DFT results

MnPtO₄ (P2/c) by r2SCAN+U → average volume per atom 9.9 Å³ per atom
GeW₂O₆ (Pbcn) by r2SCAN+U → average volume per atom 10.7 Å³ per atom
VO₂ (vanadium dioxide) (Pbcn) by r²SCAN → average volume per atom 9.8 Å³ per atom; vs experiment: VO2 (P21/c): volume 9.79 Å³/atom (diffraction)
AgBi₅Te₂ (P3̄m1) by r2SCAN+rVV10 → average volume per atom 33.3 Å³ per atom
Ca4Nd2Pb2CO (P4/mmm) by revTPSS → average volume per atom 24.5 Å³ per atom
fluorite cadmium fluoride by r²SCAN → average volume per atom 13.0 Å³ per atom; vs experiment: volume 13.03 Å³/atom (diffraction)
Cs₂NaNiPd₂RhTe₆ (C2/m) by r2SCAN+rVV10 → average volume per atom 29.6 Å³ per atom
Ti₆Fe₇ (I4/mmm) by r²SCAN → average volume per atom 12.8 Å³ per atom
Cs₈AuTl₆In₅ (C2/c) by r2SCAN+rVV10 → average volume per atom 42.7 Å³ per atom
HfBr2 (P63/mmc) by HSE06+D3 → average volume per atom 22.9 Å³ per atom
α-cesium monoantimonide by r²SCAN → average volume per atom 48.3 Å³ per atom; vs experiment: volume 46.16 Å³/atom (diffraction)
Li₅Ta₃O₁₀ (P1̄) by r²SCAN → average volume per atom 10.7 Å³ per atom